{"compound": "W3VTa2", "space_group": "Cmmm, no. 65", "method": "PBE", "mean density of states in a window of roughly ±0.2 eV centred on E_F [states/eV per atom]": 0.796}
{"compound": "AlCrTaC", "space_group": "P-3m1, no. 164", "system": "P = 15 GPa", "method": "LDA", "mean density of states in a window of roughly ±0.2 eV centred on E_F [states/eV per atom]": 0.396}
{"compound": "Ba2ZrMoO6", "space_group": "Fm-3m", "system": "-3.6% uniaxial strain along [111]", "method": "PW91", "mean density of states in a window of roughly ±0.2 eV centred on E_F [states/eV per atom]": 0.369, "spin polarization ratio near the Fermi energy [%]": 26.86}
{"compound": "Ni2Co4FeMn", "space_group": "P3m1, no. 156", "system": "(0001)-plane biaxial strain: -2%", "method": "WC", "mean density of states in a window of roughly ±0.2 eV centred on E_F [states/eV per atom]": 1.149, "spin polarization ratio near the Fermi energy [%]": -25.76, "highest spin moment of any atom [μB]": 2.223}
{"compound": "TiBiLa2O6", "space_group": "Fm-3m, no. 225", "method": "LDA", "mean density of states in a window of roughly ±0.2 eV centred on E_F [states/eV per atom]": 0.743}
{"compound": "Fe2AlB2", "space_group": "Cmmm", "method": "PBEsol", "mean density of states in a window of roughly ±0.2 eV centred on E_F [states/eV per atom]": 0.477, "spin polarization ratio near the Fermi energy [%]": -12.02, "highest spin moment of any atom [μB]": 1.249, "lab value": "ordered moment 1.3 μB (for Fe, 8 K, neutron powder diffraction)"}
{"compound": "Hg2Th", "space_group": "P6_3/mmc, no. 194", "system": "-3.6% (10-10) biaxial strain, out-of-plane dimension fixed", "method": "r2SCAN", "mean density of states in a window of roughly ±0.2 eV centred on E_F [states/eV per atom]": 0.355, "E_strained − E_unstrained [meV per atom]": 44.13, "average in-plane stress (σ_xx + σ_yy)/2 (tensile > 0) [GPa]": -8.209}
{"compound": "Al4Ba", "space_group": "I4/mmm, no. 139", "method": "r2SCAN", "mean density of states in a window of roughly ±0.2 eV centred on E_F [states/eV per atom]": 0.243}
{"compound": "ZrHfN2", "space_group": "P4/mmm, no. 123", "method": "PBE", "mean density of states in a window of roughly ±0.2 eV centred on E_F [states/eV per atom]": 0.320, "Fermi velocity averaged over the Fermi surface [10⁵ m/s]": 9.808}
{"compound": "PtNi", "space_group": "Pm-3m, no. 221", "method": "PBEsol", "mean density of states in a window of roughly ±0.2 eV centred on E_F [states/eV per atom]": 1.620}
{"compound": "TiNbSr2O6", "space_group": "P4/mmm, no. 123", "method": "AM05", "mean density of states in a window of roughly ±0.2 eV centred on E_F [states/eV per atom]": 0.199}
{"compound": "LaScSb", "space_group": "I4/mmm", "method": "PBE", "mean density of states in a window of roughly ±0.2 eV centred on E_F [states/eV per atom]": 1.475}
{"compound": "Ru6NbAl", "space_group": "P4/mmm, no. 123", "system": "(001)-plane biaxial strain: +3.6%", "method": "LDA+SOC", "mean density of states in a window of roughly ±0.2 eV centred on E_F [states/eV per atom]": 1.437}
{"compound": "SnSrCSe", "space_group": "R3m, no. 160", "system": "P = 2 GPa", "method": "SCAN", "remark": "doubtful", "mean density of states in a window of roughly ±0.2 eV centred on E_F [states/eV per atom]": 0.207}
{"compound": "VWSSe3", "space_group": "P3m1, no. 156", "method": "LDA", "mean density of states in a window of roughly ±0.2 eV centred on E_F [states/eV per atom]": 0.446, "spin polarization ratio near the Fermi energy [%]": -8.39, "highest spin moment of any atom [μB]": 0.442}
{"compound": "Pb3SiC2", "space_group": "P3m1, no. 156", "method": "PBEsol", "mean density of states in a window of roughly ±0.2 eV centred on E_F [states/eV per atom]": 0.310}
{"compound": "NaMoC3", "space_group": "Pm-3m", "system": "on the lattice of NaMoO3", "method": "PBE", "remark": "doubtful", "mean density of states in a window of roughly ±0.2 eV centred on E_F [states/eV per atom]": 0.602}
{"compound": "ZrN", "space_group": "P6_3/mmc, no. 194", "method": "r2SCAN", "mean density of states in a window of roughly ±0.2 eV centred on E_F [states/eV per atom]": 0.262}
{"compound": "Co2MoTa", "space_group": "Cmmm, no. 65", "system": "strained +1.2% in shear between [001] and [100]", "method": "revTPSS", "remark": "doubtful: the k-mesh, or the interpolation on it, may be too coarse", "mean density of states in a window of roughly ±0.2 eV centred on E_F [states/eV per atom]": 0.908, "Fermi velocity averaged over the Fermi surface [10⁵ m/s]": 4.052}
{"compound": "Mo3W2", "space_group": "R-3m, no. 166", "system": "P = 10 GPa", "method": "AM05", "mean density of states in a window of roughly ±0.2 eV centred on E_F [states/eV per atom]": 0.762}
{"compound": "NiB", "space_group": "P6_3/mmc, no. 194", "system": "(0001)-plane biaxial strain: +1%", "method": "WC", "mean density of states in a window of roughly ±0.2 eV centred on E_F [states/eV per atom]": 0.551, "Fermi velocity averaged over the Fermi surface [10⁵ m/s]": 3.842}
{"compound": "TiVCN", "space_group": "R3m, no. 160", "method": "SCAN", "mean density of states in a window of roughly ±0.2 eV centred on E_F [states/eV per atom]": 0.395, "Fermi velocity averaged over the Fermi surface [10⁵ m/s]": 4.537}
{"compound": "GaNi2Nb", "space_group": "P4/mmm, no. 123", "method": "PBE", "mean density of states in a window of roughly ±0.2 eV centred on E_F [states/eV per atom]": 0.728, "Fermi velocity averaged over the Fermi surface [10⁵ m/s]": 4.273}
{"compound": "HfSiCN", "space_group": "R3m", "method": "LDA", "mean density of states in a window of roughly ±0.2 eV centred on E_F [states/eV per atom]": 0.254, "Fermi velocity averaged over the Fermi surface [10⁵ m/s]": 6.519}
{"compound": "Pb3Sr", "space_group": "Pm-3m, no. 221", "method": "PBE+D3(BJ)", "remark": "doubtful", "mean density of states in a window of roughly ±0.2 eV centred on E_F [states/eV per atom]": 0.409, "Fermi velocity averaged over the Fermi surface [10⁵ m/s]": 4.895}
{"compound": "simple cubic Bi", "method": "r2SCAN", "mean density of states in a window of roughly ±0.2 eV centred on E_F [states/eV per atom]": 0.545, "Fermi velocity averaged over the Fermi surface [10⁵ m/s]": 17.40}
{"compound": "Zr2TiN2O", "space_group": "I4/mmm", "method": "PBE", "mean density of states in a window of roughly ±0.2 eV centred on E_F [states/eV per atom]": 0.499}
{"compound": "TiCsICl2", "space_group": "P4/mmm, no. 123", "method": "LDA (VWN)", "mean density of states in a window of roughly ±0.2 eV centred on E_F [states/eV per atom]": 0.856, "spin polarization ratio near the Fermi energy [%]": 99.25, "highest spin moment of any atom [μB]": 1.523}
{"compound": "L12 Ni3Fe", "space_group": "Pm-3m, no. 221", "system": "(001)-plane biaxial strain: +1%", "method": "PBEsol", "mean density of states in a window of roughly ±0.2 eV centred on E_F [states/eV per atom]": 0.762, "spin polarization ratio near the Fermi energy [%]": -59.13, "highest spin moment of any atom [μB]": 2.839, "E_strained − E_unstrained [meV per atom]": 1.791, "average in-plane stress (σ_xx + σ_yy)/2 (tensile > 0) [GPa]": 2.736, "lab value": "unstrained Ni3Fe (Pm-3m): ordered moment 2.75 μB (for Fe, neutron diffraction)"}
{"compound": "YPt2SnP", "space_group": "P4/nmm", "method": "r2SCAN", "mean density of states in a window of roughly ±0.2 eV centred on E_F [states/eV per atom]": 0.397}
{"compound": "SnPtTe4", "space_group": "P2/m", "system": "-3% biaxial strain in the (010) plane, other dimensions held", "method": "LDA", "remark": "doubtful", "mean density of states in a window of roughly ±0.2 eV centred on E_F [states/eV per atom]": 0.380}
{"compound": "ErS", "space_group": "P6_3/mmc, no. 194", "method": "PBEsol", "mean density of states in a window of roughly ±0.2 eV centred on E_F [states/eV per atom]": 7.734, "Fermi velocity averaged over the Fermi surface [10⁵ m/s]": 0.259, "spin polarization ratio near the Fermi energy [%]": -96.26, "highest spin moment of any atom [μB]": 2.273}